{"formula": "CaCuAuSiSe₄", "sg": "C2, No. 5", "xc": "GGA-PBEsol", "remark": "doubtful: the cell and its end members may not have kept one structure", "E_mix (ref. CaAu₂SiSe₄ and CaCu₂SiSe₄, both I222) [meV atom⁻¹]": 5.948}
{"formula": "SrCa₂Ga₂", "sg": "I4/mmm, No. 139", "case": "Ta substituting for Sr, 1 in 5", "xc": "r²SCAN", "substitution energy E_sub [eV]": 4.1}
{"formula": "Y2Co2Zn", "sg": "P4/mbm", "case": "Ga substituting for Zn, 1 in 6", "xc": "PBEsol+DMFT", "largest long-lived d-shell local moment in the paramagnetic state [Bohr magnetons]": 0.344, "largest instantaneous d-shell moment m_inst [Bohr magnetons]": 1.456}
{"formula": "H₃CdSI₃", "sg": "P1, No. 1", "case": "sheet, 1 layer", "xc": "r2SCAN+rVV10", "calculated minimum direct band gap [eV]": 3.325}
{"formula": "Zr4VC2N3", "sg": "Imm2", "case": "neutral C-on-N antisite (site 3 of 3), 30-atom cell", "xc": "r²SCAN", "D(E) averaged from about 0.4 eV below to about 0.4 eV above EF [states/eV per atom]": 0.379}
{"formula": "MgZn₂O₃", "sg": "P3̄m1, No. 164", "case": "(112̄0) face, 6.0 Å film", "xc": "HISS", "calculated minimum direct band gap [eV]": 3.045, "experiment": "MgZn2O3 (alloy, P63mc): band gap = 3.99 eV (film, optical transmission)"}
{"formula": "SnMoO₄", "sg": "I4₁md, No. 109", "case": "(1 1 0) face, 4.7 Å film", "xc": "N12", "remark": "not the ground state", "CBM depth below vacuum [eV]": 3.8}
{"formula": "ScRhZn₄", "sg": "F4̄3m, No. 216", "case": "neutral missing Sc atom, 24-atom cell, from the pure elements", "xc": "HSE", "remark": "doubtful: it includes the strain energy of another functional's geometry", "E_form [eV]": 4.1}
{"formula": "AgInSe2", "sg": "R3m", "xc": "vdW-DF-C09", "D(E) averaged from about 0.2 eV below to about 0.2 eV above EF [states/eV per atom]": 0.190, "Fermi-surface average of vF [10⁵ m/s]": 2.684}
{"formula": "Sc3Ag3TeSe5", "sg": "P31m", "xc": "GGA-PBEsol", "formation enthalpy [eV atom⁻¹]": -1.0}
{"formula": "Ni2Co5Ru3", "sg": "Amm2", "xc": "SevenNet-l3i5 (machine-learned potential)", "transverse wave speed cT in a polycrystalline solid [km s⁻¹]": 2.808, "θD^el [K]": 414.7}
{"formula": "Ca2IrPdZn", "sg": "Imm2", "case": "(100) surface, 8.3 Å film", "xc": "GGA-PBEsol", "specific surface energy [J m⁻²]": 1.2}
{"formula": "Ca2SiS4", "sg": "Fddd", "case": "Ag substituting for Ca, 1 in 8", "xc": "GGA-PBEsol", "calculated widest gap in the density of states around EF [eV]": 2.011, "calculated gap between the highest occupied and lowest unoccupied levels [eV]": 0.137}
{"formula": "NbSnSe4", "sg": "C2/m", "case": "sheet, 2 layers", "xc": "rev-vdW-DF2", "remark": "doubtful: the cells may differ in a second way, such as a distortion that only some of them made, so their differences needn't come from the stated change", "cleavage energy Ecl [J m⁻²]": 0.4}
{"formula": "Rb₂TiF₅", "sg": "P4/mmm, No. 123", "case": "Sn substituting for Ti, 1 in 4", "xc": "r²SCAN", "D(E) averaged from about 0.4 eV below to about 0.4 eV above EF [states/eV per atom]": 0.208, "spin polarisation of the electronic states near the Fermi level [%]": 99.92, "net μ_spin per cell [Bohr magnetons]": 2, "largest atomic spin magnetic moment [Bohr magnetons]": 0.596}
{"formula": "Hf₂GaBi₃", "sg": "P4̄m2, No. 115", "case": "neutral missing Bi atom (5-fold site), 24-atom cell, from the pure elements", "xc": "HSE", "remark": "doubtful: it includes the strain energy of another functional's geometry", "E_form [eV]": 2.5}
{"formula": "HfZr₂NbZn₈", "sg": "Cm, No. 8", "case": "neutral missing Zn atom (site 3 of 4), 36-atom cell, from the pure elements", "xc": "HSE", "remark": "doubtful: it includes the strain energy of another functional's geometry", "E_form [eV]": 2.1}
{"formula": "Ni₆In₂C", "sg": "P4/mmm, No. 123", "xc": "r²SCAN", "lattice parameter along the a axis [Å]": 3.814, "cell length c [Å]": 7.374}
{"formula": "CoCu4", "case": "(0001) film, about 10 Å thick ({111} on the underlying cubic axes), with Ru for the outermost Cu", "xc": "r²SCAN", "D(E) averaged from about 0.2 eV below to about 0.2 eV above EF [states/eV per atom]": 0.907, "spin polarisation of the electronic states near the Fermi level [%]": -7.93, "largest atomic spin magnetic moment [Bohr magnetons]": 1.935}
{"formula": "K₂InGaS₄", "sg": "Pc, No. 7", "xc": "HSEsol", "calculated energy band gap [eV]": 3.3}
{"formula": "Ta₂Ru₅Co", "sg": "P4/mmm, No. 123", "xc": "r²SCAN", "D(E) averaged from about 0.4 eV below to about 0.4 eV above EF [states/eV per atom]": 1.069}
{"formula": "MgTaN₂", "sg": "I4₁/amd, No. 141", "case": "(1 0 1) face, 11.5 Å film", "xc": "HSE", "calculated energy band gap [eV]": 0.0}
{"formula": "Ge10Si5C", "sg": "Pm", "case": "P substituting for Ge (site 3 of 10), 1 in 20", "xc": "GGA-PBEsol", "substitution energy E_sub [eV]": -0.1}
{"formula": "Mo₄MnB₂Si", "sg": "Fmmm, No. 69", "case": "neutral missing Mn atom, 32-atom cell", "xc": "GGA-PBEsol", "remark": "not the ground state", "mean outward relaxation of the nearest neighbours around the defect [Å]": -0.002, "displacement d_max of the most displaced host atom [Å]": 0.024}